When TiC (Fm-3m) is measured, the volume is 10.13 Å³/atom (diffraction). Within vdW-DF-C09, rock-salt titanium monocarbide is found to have an average volume per atom of 10.0 Å³/atom. Within r2SCAN, nickel silver germanide (Ni2AgGe) (Fm-3m) is found to have an average volume per atom of 12.9 Å³/atom. Within PBE, lanthanum copper silicide (LaCu2Si2) (I4/mmm) is found to have an electronic density of states near the Fermi level (within about 0.2 eV) of 0.282 states/eV per atom. GeSi2Sn (Pmm2) (under biaxial strain of +2.25% in the (001) plane) was studied in GFN1-xTB (tight binding), where its average volume per atom equals 25.1 Å³/atom. scandium indium aluminum nitride (Sc2InAlN4) (R-3m) was studied in PET-OMAD-S (machine-learned potential), where its bulk modulus B equals 204 GPa. δ-TiH2 (Fm-3m) (-1.5% biaxial strain in the (001) plane) was studied in MACE-MPA-0 (machine-learned potential), where its total energy per atom referenced to zero strain equals 1.992 meV/atom and its mean biaxial stress (tension positive) equals -3.034 GPa. Within PBE, rhenium phosphide (ReP2) (P63/mmc) is found to have an average volume per atom of 15.9 Å³/atom. Within r2SCAN, HfOSi (P4/nmm) is found to have an electronic density of states near the Fermi level (within about 0.2 eV) of 0.157 states/eV per atom. Within PBEsol, CHfMoN (P3m1) is found to have a lowest optical-branch frequency at the BZ center (negative for an imaginary mode) of 143.3 cm⁻¹, an ab-plane electron-phonon resistivity at room temperature of 27.45 micro-ohm cm, a phonon-limited electrical resistivity ρ_c at room temperature of 264.6 micro-ohm cm, an electron-phonon coupling strength λ of 0.426 and a conduction-electron mean free path at room temperature of 4.573 nm. K4Br3F (Pm-3m) was studied in PBEsol, where its D_calc equals 2.663 g/cm3, its mean nearest-neighbour (NN) spacing equals 3.186 angstrom, its cell length a equals 6.373 angstrom, its average distance d_avg from F to the 6 nearest atoms equals 3.186 angstrom and its average distance d_avg from Br to the 6 nearest atoms equals 3.186 angstrom. δ-Al3Ni2 was studied in PBEsol, where its bulk modulus B equals 143 GPa. AlB2-type zirconium boride (P6/mmm) was studied in RPBE, where its electronic density of states near the Fermi level (within about 0.2 eV) equals 0.100 states/eV per atom, its direction-averaged ω_p equals 4.376 eV, its bare in-plane plasma frequency ω_p,ab equals 4.428 eV, its Drude ħω_p (c-axis component) equals 4.272 eV, its direction-averaged ρλ equals 23.02 10⁻¹⁶ Ω m² and its product of resistivity and electron mean free path in the ab plane equals 22.56 10⁻¹⁶ Ω m². Within r2SCAN, CMo2N2Zr (P3m1) is found to have a heat of formation of -0.59 eV per atom. intermetallic Ca2Pd2Mg (Immm) (using the Ca2Pd2Ag cell parameters) was studied in PBEsol, where its mean nearest-neighbour (NN) spacing equals 2.778 angstrom and its average nearest-neighbor distance at the 4-coordinate Mg site equals 2.686 angstrom. Experimentally, CdS (F-43m) has a volume of 24.81 Å³/atom (diffraction). Within PBEsol, zinc-blende cadmium(II) sulfide (F-43m) is found to have an average volume per atom of 24.8 Å³/atom. In the lab, unstrained Pd (Fm-3m) shows a plasma energy of 6.5 eV (crystalline, Drude fit) and a plasma energy of 5.46 eV (Drude fit by eye to infrared optical constants). fcc palladium (+2.4% [001] uniaxial strain) was studied in LDA, where its electronic density of states near the Fermi level (within about 0.2 eV) equals 2.128 states/eV per atom, its average band velocity magnitude at E_F equals 3.003 10⁵ m/s, its direction-averaged ω_p equals 7.477 eV, its bare in-plane plasma frequency ω_p,ab equals 7.486 eV, its Drude ħω_p (c-axis component) equals 7.459 eV and its direction-averaged ρλ equals 3.987 10⁻¹⁶ Ω m². Within PBEsol, NbC (P-6m2) (on the lattice of NbN) is found to have a mean nearest-neighbour (NN) spacing of 2.216 angstrom and an average nearest-neighbor distance at the 6-coordinate C site of 2.216 angstrom. titanium vanadium carbide (TiVC2) (P4/mmm) was studied in PET-OMAD-S (machine-learned potential), where its average volume per atom equals 9.3 Å³/atom. Within PET-OMAD-S (machine-learned potential), B2 RhAl (Pm-3m) (at 1.5 GPa) is found to have a polycrystalline longitudinal sound velocity of 6.334 km s⁻¹, an aggregate shear-wave velocity V_S of 3.504 km s⁻¹ and an elastic Debye temperature θ_D of 494.4 K. GaAl2PN2 (Cm) was studied in PBE, where its calculated band gap equals 0.32 eV. rock-salt strontium monotelluride (under biaxial strain of -1.2% in the (110) plane) was studied in LDA, where its average volume per atom equals 34.5 Å³/atom. Within r2SCAN, B2 OsTi is found to have an electron-phonon coupling strength λ of 0.081 and a conduction-electron mean free path at room temperature of 59.67 nm. Within PBE, tantalum niobium carbide (Ta3NbC4) (Cmmm) is found to have an average volume per atom of 11.2 Å³/atom. intermetallic ScAu2 (I4/mmm) was studied in PBE, where its electronic density of states near the Fermi level (within about 0.2 eV) equals 0.361 states/eV per atom and its average band velocity magnitude at E_F equals 5.683 10⁵ m/s.